ScInAlN3 (P3m1) by DFT-HSE06 → computed widest band gap in the vicinity of the Fermi level 2.931 eV, computed gap between the highest occupied and lowest unoccupied levels 2.931 eV
GaAl4P5 (I-4) by PBE0 → computed widest band gap in the vicinity of the Fermi level 3.024 eV, computed gap between the highest occupied and lowest unoccupied levels 3.024 eV
MoW₃Se₈ (P6̄m2) by vdW-DF-cx → computed widest band gap in the vicinity of the Fermi level 0.813 eV, computed gap between the highest occupied and lowest unoccupied levels 0.813 eV
GaAlO3 (R32), Pb substituting for Ga, 1 in 8 by DFT-HSE06 → computed widest band gap in the vicinity of the Fermi level 2.307 eV, computed gap between the highest occupied and lowest unoccupied levels 1.047 eV, total spin moment per cell 0.988 μ_B, highest spin magnetic moment among all atomic sites 0.252 μ_B; vs measured: GaAlO3 (alloy, R-3c): band gap 6.45 eV (film, XPS energy-loss onset)
W₄S₅SeTe₂ (Cm) by DFT-r2SCAN → computed widest band gap in the vicinity of the Fermi level 0.575 eV, computed gap between the highest occupied and lowest unoccupied levels 0.575 eV
MoWTe₄ (P6̄m2) by HSE06@PBE → computed widest band gap in the vicinity of the Fermi level 1.148 eV, computed gap between the highest occupied and lowest unoccupied levels 1.148 eV
SnSiC₂ (P3m1), B atom occupying a Si lattice site (site 2 of 2), 12.5% B-doped by WC → computed widest band gap in the vicinity of the Fermi level 1.154 eV, computed gap between the highest occupied and lowest unoccupied levels 0.000 eV
Zn₃CdMg₂S₆ (P3m1), neutral Mg-on-Zn antisite (site 1 of 3), supercell of 36 atoms by HSE06@PBE → computed widest band gap in the vicinity of the Fermi level 3.038 eV, computed gap between the highest occupied and lowest unoccupied levels 3.038 eV
ilmenite-type lithium metaarsenate (R3̄), Sn atom occupying an As lattice site, 12.5% Sn-doped by DFT-r2SCAN → computed widest band gap in the vicinity of the Fermi level 3.574 eV, computed gap between the highest occupied and lowest unoccupied levels 0.000 eV
Zn₅CaO₆ (P3m1), neutral vacant O site (site 2 of 6), supercell of 36 atoms by HSEsol → computed widest band gap in the vicinity of the Fermi level 1.777 eV, computed gap between the highest occupied and lowest unoccupied levels 1.777 eV
MnS (R-3m) by DFT-HSE06 → computed widest band gap in the vicinity of the Fermi level 2.868 eV, computed gap between the highest occupied and lowest unoccupied levels 2.868 eV, highest spin magnetic moment among all atomic sites 4.405 μ_B; vs measured: MnS (α, Fm-3m): ordered moment 5 μB (for Mn, low temperature, neutron diffraction)
MnMgS₃ (R3̄), Cr atom occupying a Mn lattice site, 1 out of 6 by DFT (LDA) → computed widest band gap in the vicinity of the Fermi level 0.327 eV, computed gap between the highest occupied and lowest unoccupied levels 0.000 eV
MoTiBi₂O₈ (C2), neutral vacant O site (site 2 of 4), supercell of 24 atoms by DFT (LDA) (remark: doubtful: the moment doesn't fit the electron count, so bands are partly filled on this k-mesh) → computed widest band gap in the vicinity of the Fermi level 2.098 eV, computed gap between the highest occupied and lowest unoccupied levels 0.000 eV
MoSeTe (P6̄m2), neutral Se-on-Mo antisite (next to 6 Se), supercell of 24 atoms by r²SCAN+rVV10 → computed widest band gap in the vicinity of the Fermi level 0.363 eV, computed gap between the highest occupied and lowest unoccupied levels 0.000 eV
Ge2SiN4 (Cc), neutral Ge vacancy (site 1 of 2), 28-atom cell by HSE03 → computed widest band gap in the vicinity of the Fermi level 1.398 eV, computed gap between the highest occupied and lowest unoccupied levels 1.240 eV, total spin moment per cell 4 μ_B, highest spin magnetic moment among all atomic sites 0.587 μ_B
SiGe (P3m1) by DFT (LDA) → computed widest band gap in the vicinity of the Fermi level 0.354 eV, computed gap between the highest occupied and lowest unoccupied levels 0.354 eV; vs measured: Si0.5Ge0.5 (alloy, amorphous): optical gap 1.43 eV (film, hydrogenated a-Si,Ge:H, about 50 at.% Ge, magnetron sputtered, Tauc plot)